Simulation summary

Calculations on AlIn2ScN4 (space group #166) with DFT (PBEsol) (remark: without LO-TO splitting) yield a highest phonon wavenumber at q = 0 (without LO–TO splitting) of 635 cm-1.

Calculations on YMg2 (space group #139) with DFT (PBEsol) (remark: without LO-TO splitting) yield a highest phonon wavenumber at q = 0 (without LO–TO splitting) of 227 cm-1.

Calculations on CaBaPF (space group #129) with r2SCAN meta-GGA (remark: without LO-TO splitting) yield a highest phonon wavenumber at q = 0 (without LO–TO splitting) of 310 cm-1.

With r2SCAN meta-GGA, we obtain for GaAgAu2 (space group #139) (remark: without LO-TO splitting) a highest phonon wavenumber at q = 0 (without LO–TO splitting) of 153 cm-1.

With PET-MAD-S 1.6 (machine-learned potential), we obtain for FrNiH (space group Cmcm) (on the lattice of FrPdH) (remark: without LO-TO splitting) a highest phonon wavenumber at q = 0 (without LO–TO splitting) of 1587 cm-1.

Calculations on HfSSe (space group #156) (at 4 GPa) with rVV10 (remark: without LO-TO splitting) yield a highest phonon wavenumber at q = 0 (without LO–TO splitting) of 326 cm-1.

Calculations on B2Cl3I3 (space group Pm) (at 4.5 GPa) with HSE06+D3 (remark: without LO-TO splitting) yield a highest phonon wavenumber at q = 0 (without LO–TO splitting) of 945 cm-1.

With DFT (PBEsol), we obtain for ZnCd3SeTe3 (space group #160) (-1.5% biaxial strain in the (10-10) plane) (remark: without LO-TO splitting) a highest phonon wavenumber at q = 0 (without LO–TO splitting) of 217 cm-1.

With PET-OMat-S (machine-learned potential), we obtain for In2SnS (space group I-42d) (+1.5% uniaxial strain along [110]) (remark: without LO-TO splitting) a highest phonon wavenumber at q = 0 (without LO–TO splitting) of 206 cm-1.

With r2SCAN meta-GGA, we obtain for cubic antiperovskite AlLa3N (remark: without LO-TO splitting) a highest phonon wavenumber at q = 0 (without LO–TO splitting) of 303 cm-1.

With SevenNet-0 (machine-learned potential), we obtain for ZnCdBe2Te4 (space group #156) (remark: without LO-TO splitting) a highest phonon wavenumber at q = 0 (without LO–TO splitting) of 442 cm-1.

With DFT (PBEsol), we obtain for Hf5TiS6 (space group P-62m) (+2% biaxial strain in the (0001) plane, other dimensions held) (remark: without LO-TO splitting) a highest phonon wavenumber at q = 0 (without LO–TO splitting) of 346 cm-1.

With PET-OMAD-S (machine-learned potential), we obtain for Au3Al2 (space group I4/mmm) (remark: without LO-TO splitting) a highest phonon wavenumber at q = 0 (without LO–TO splitting) of 273 cm-1.

With DFT (PBEsol), we obtain for CuAl3P2Se2 (space group P-4m2) (+2% biaxial strain in the (001) plane) (remark: without LO-TO splitting) a highest phonon wavenumber at q = 0 (without LO–TO splitting) of 429 cm-1.

Calculations on NiLaCa2Sr (space group #123) (-1.5% biaxial strain in the (100) plane) with r2SCAN meta-GGA (remark: without LO-TO splitting) yield a highest phonon wavenumber at q = 0 (without LO–TO splitting) of 198 cm-1.

Calculations on Ba2SF2 (space group P-3m1) with PET-MAD-S 1.6+D3(BJ) (machine-learned potential) (remark: without LO-TO splitting) yield a highest phonon wavenumber at q = 0 (without LO–TO splitting) of 277 cm-1.

Calculations on Ga2ScLa (space group #123) with HSE06 hybrid DFT (remark: without LO-TO splitting) yield a highest phonon wavenumber at q = 0 (without LO–TO splitting) of 205 cm-1.

With PET-OMAD-S (machine-learned potential), we obtain for SnCuYS3 (space group #11) (remark: without LO-TO splitting) a highest phonon wavenumber at q = 0 (without LO–TO splitting) of 298 cm-1.

Calculations on Ga2WTi5 (space group #139) with DFT (PBEsol) (remark: without LO-TO splitting) yield a highest phonon wavenumber at q = 0 (without LO–TO splitting) of 267 cm-1.

Calculations on TaNbCS2 (space group C2/m) (on the lattice of TaNbCSe2) with r2SCAN+D3(BJ) (remark: without LO-TO splitting) yield a highest phonon wavenumber at q = 0 (without LO–TO splitting) of 591 cm-1.

With r2SCAN meta-GGA, we obtain for fergusonite TaYO4 (space group #15) (remark: without LO-TO splitting) a highest phonon wavenumber at q = 0 (without LO–TO splitting) of 820 cm-1. Experiment gives TaYO4 (C2/c) a highest zone-centre phonon of 825 cm⁻¹ (powder, Raman at room temperature).

Calculations on SnAg2MgTe4 (space group #82) with SevenNet-l3i5 (machine-learned potential) (remark: without LO-TO splitting) yield a highest phonon wavenumber at q = 0 (without LO–TO splitting) of 224 cm-1.

Calculations on AlB3P2As2 (space group #35) with DFT (PBEsol) (remark: without LO-TO splitting) yield a highest phonon wavenumber at q = 0 (without LO–TO splitting) of 666 cm-1.

With r2SCAN meta-GGA, we obtain for ZnCs4P2 (space group #166) (+1.6% biaxial strain in the (0001) plane, other dimensions held) (remark: without LO-TO splitting) a highest phonon wavenumber at q = 0 (without LO–TO splitting) of 410 cm-1.